## SiCl3 in C2/m, no. 12
r2SCAN+D3(BJ) results
theoretical bandgap: 5.4 eV

## Cd2MgS3 in P3m1, +3.6% biaxial strain in the (0001) plane, other dimensions held
HSE06@PBE results
theoretical bandgap: 2.4 eV

## InGaN2 in Cm
WC results
theoretical bandgap: 0.3 eV
lab value: In0.5Ga0.5N (alloy, wurtzite, P63mc): band gap = 1.75 eV (film, 295 K, optical absorption)

## AlBN2 in R3
HSE06@PBE results
theoretical bandgap: 3.4 eV